First-principles data

Crystal; Symmetry; Case; Method; Result; expt.
2H-gallium monosulfide; -; +1.5% uniaxial deformation along [11-20]; HSE06+D3; "calculated E_g^dir 2.651 eV; harmonic mean of the directional hole effective masses 0.537 m₀; energy difference ΔE with respect to the unstrained lattice 1.618 meV/atom; longitudinal stress in uniaxial tension (+) or compression (−) 1.580 GPa"; unstrained GaS (hexagonal layered, P63/mmc): smallest direct gap 3.1 eV
LaFeO3 (lanthanum iron oxide); P4/mbm, No. 127; -; r²SCAN; magnetic moment 0.94 μB per atom; LaFeO3 (orthorhombic perovskite, Pnma): saturation moment per atom 0.0088 μB (single crystal, in a saturating field, weak ferromagnetic moment of canted antiferromagnet, bulk)
γ-NOTa; -; +0.8% (100) biaxial strain; HSE06; "lattice parameter a 12.97 Å; cell length b 3.884 Å; unit-cell edge length c 6.760 Å; volumetric mass density 8.656 g/cm3; average nearest-neighbor distance 1.946 Å; d_min(O–first shell) 1.917 Å"; NOTa (C2/m): a = 12.931, b = 3.874, c = 6.698 Å (powder X-ray diffraction, on the paper's own axes)
Br2Cl2In2Pb; C2/m, No. 12; -1.2% (001) biaxial strain; rVV10; cell volume per atom 33.4 Å³/atom; -
ordered Sr1.5Ca1.5Zn; Pmmm, No. 47; -; PET-OMat-S (machine-learned potential); cell volume per atom 37.6 Å³/atom; -
ordered PbHf0.5Zr0.5F6; C222, No. 21; -; PET-MAD-S 1.6 (machine-learned potential); formation energy per atom -3.56 eV atom⁻¹; -
Cu6MnNi5; Immm, No. 71; at p = 3 GPa; r²SCAN; cell volume per atom 11.0 Å³/atom; -
FeNiPt2; Pmmm, No. 47; -; PET-OMat-S (machine-learned potential); formation energy per atom -0.20 eV atom⁻¹; -